DFT results

Task: estimate the DFT (LDA) result for an atomically thin sheet of ordered In0.5Ga0.5O [P3m1] (number of layers: 2).
Answer: DOS within ~0.2 eV of EF 0.125 states/eV per atom

Q: What does DFT-PBEsol give for ordered Cs2Hf0.5Zr0.5I6 [R-3m]?
A: The cell length a is 8.159 Å and the c lattice constant is 39.89 Å.

Q: What does DFT-PBEsol give for Ni3Fe [I4/mmm]?
A: The V/N is 11 Å³/atom.
Experimentally, Ni3Fe (Pm-3m) has a volume of 11.14 Å³/atom (diffraction).

Task: estimate the LDA+U result for an atomically thin sheet of β-H2NiO2 (number of layers: 2).
Answer: calculated energy gap 2.0 eV
Measurements on H2NiO2 (P-3m1) find an optical gap of 3.7 eV (approximate, p-type, discharged electrode material, optical absorption).

Task: estimate the MEAM (force field) result for a (11-20)-oriented surface of C3Si5 [R3m] (thickness t = 4.8 Å).
Answer: surface energy 2.0 J m-2

Q: What does r²SCAN+D3(BJ) give for a sheet of Hf2TiS6 [C2/m] (2 layers)?
A: The energy of cleavage is 0.4 J m-2.

Task: estimate the DFT-PBEsol result for the (101) surface of CuO [P42/mmc] (7.6 Å film).
Answer: E_vac − EF 5.4 eV
Measurements on CuO (C2/c) find a work function of 5.34 eV (photoelectric threshold of semiconductor, surface possibly not fully clean).

Q: What does DFT (LDA) give for an atomically thin sheet of 3R-MoSSe (number of layers: 2) (remark: doubtful)?
A: The conduction band minimum below the vacuum level is 5.1 eV.

Q: What does SevenNet-l3i5+D3(BJ) (machine-learned potential) give for ordered InTe0.5Se0.5 [P63mc]?
A: The E_form is -0.4 eV/atom.

Q: What does PBEsol+D3(BJ) give for a neutral cesium monovacancy in rock-salt caesium iodide (cell size N_atoms = 32) (remark: doubtful: the moment doesn't fit the electron count, so bands are partly filled on this k-mesh)?
A: The net spin magnetisation per cell is 0.838 μB and the largest local magnetic moment (spin contribution) is 0.054 μB.

Q: What does DFT (LDA) give for a neutral selenium monovacancy in ordered WS1.5Se0.5 [P3m1] (cell size N_atoms = 24)?
A: The calculated largest gap near EF is 0.377 eV and the calculated E_LUMO − E_HOMO is 0.377 eV.

Task: estimate the DFT (r2SCAN) result for a (10-11)-oriented surface of Co6MoSi6 [P6/mmm] (thickness t = 3.7 Å) (remark: doubtful: it includes the strain energy of another functional's geometry).
Answer: surface energy 2.1 J m-2

Task: estimate the DFT-PBEsol result for the (11-20) surface of Gd2O2Se [P-3m1] (5.8 Å film).
Answer: conduction band minimum below the vacuum level 2.8 eV

Q: What does DFT-PBE give for In substituting for Si in chalcopyrite MgSiP2 [I-42d] (10% In)?
A: The cell length a is 5.760 Å, the c lattice constant is 10.41 Å, the mean dopant–neighbour distance over the 4 closest atoms is 2.538 Å and the lattice volume change on a per-atom basis is 1.992 %.

Q: What does DFT (LDA) give for the (001) surface of Pt2GeSi [P21/c] (11.0 Å film) (remark: doubtful: it includes the strain energy of another functional's geometry)?
A: The surface energy is 1.6 J m-2.

Task: estimate the PBE+D3(BJ) result for Cl substituting for Se in WVS3Se [P3m1] (11.1% Cl).
Answer: DOS within ~0.4 eV of EF 0.291 states/eV per atom, spin polarization near EF -23.07 %, net spin magnetisation per cell 6.268 μB and largest local magnetic moment (spin contribution) 0.584 μB

Task: estimate the MACE-MPA-0 (machine-learned potential) result for tin at the indium position (site 2 of 3) in ordered In0.6Ga0.4P0.6As0.4 [Cm] (1 of 9 replaced).
Answer: ΔE_sub 0.7 eV

Q: What does DFT-PBE give for an atomically thin sheet of ordered Hf0.5Zr0.5S1.5Te0.5 [Cm] (1 ML) (remark: doubtful: it includes the strain energy of another functional's geometry)?
A: The E_form is -1.4 eV/atom.

Task: estimate the DFT-PBEsol result for Mn5Pt3Ni4 [Pm] (remark: not the ground state).
Answer: average distance between Mn and its 12 nearest neighbours 2.619 Å

Task: estimate the DFT-PBEsol result for tin at the indium position (site 2 of 2) in In2Ga3AlN6 [Cm] (1 of 6 replaced).
Answer: calculated largest gap near EF 0.994 eV and calculated E_LUMO − E_HOMO 0.000 eV

Task: estimate the DFT-PBE result for Si2N2O [Cmc21].
Answer: calculated largest gap near EF 4.938 eV and calculated E_LUMO − E_HOMO 4.938 eV

Task: estimate the DFT (LDA) result for YTi2Ga4 [I4/mmm].
Answer: DOS within ~0.4 eV of EF 0.781 states/eV per atom

Q: What does DFT (LDA) give for an atomically thin sheet of PbGe3S4?
A: The ⟨dNN⟩ is 2.414 Å, the vertical distance between the top and bottom atoms is 2.885 Å, the cell length a is 5.471 Å, the average distance between Pb and its 5 nearest neighbours is 2.772 Å and the average distance between Ge and its 5 nearest neighbours is 2.654 Å.

Task: estimate the PBE+D3(BJ) result for Ga substituting for Si (4-fold site) in Si2CGe [Pmn21] (1 in 16).
Answer: DOS within ~0.4 eV of EF 0.155 states/eV per atom

Task: estimate the MACE-MPA-0+D3(BJ) (machine-learned potential) result for ordered W0.75Mo0.25STe0.5Se0.5 [Pm].
Answer: bulk modulus B0 58 GPa

Q: What does DFT (LDA) give for Tl3NSe3 [R3m]?
A: The V/N is 24 Å³/atom.

Task: estimate the DFT-PBE result for the (001) surface of CaAg [Cmcm] (9.4 Å film).
Answer: surface energy 0.6 J m-2

Q: What does DFT-PBEsol give for neutral interstitial ruthenium in ordered Ba0.5Sr0.5RuO3 [Amm2] (30-atom supercell, elemental reference states)?
A: The energy of formation is 2.8 eV.

Q: What does HSE06@PBE give for a (010)-oriented surface of BiSb3SeTe5 [Cm] (thickness t = 4.3 Å)?
A: The ionization potential (IP) is 5.4 eV.

Q: What does PBE+D3(BJ) give for an atomically thin sheet of BiGaCS [R3m] (number of layers: 2) (remark: doubtful)?
A: The ionization potential (IP) is 6.1 eV.

Task: estimate the PBE0@PBE result for an atomically thin sheet of boron nitride (BN) [P-6m2] (number of layers: 5).
Answer: ionization potential (IP) 7.0 eV

Q: What does DFT-PBE give for neutral interstitial boron in zinc-blende boron monophosphide [F-43m] (cell size N_atoms = 54)?
A: The calculated largest gap near EF is 0.853 eV and the calculated E_LUMO − E_HOMO is 0.000 eV.
Measurements on undoped BP (adamantine, F-43m) find a band gap of 2.0 eV (300 K).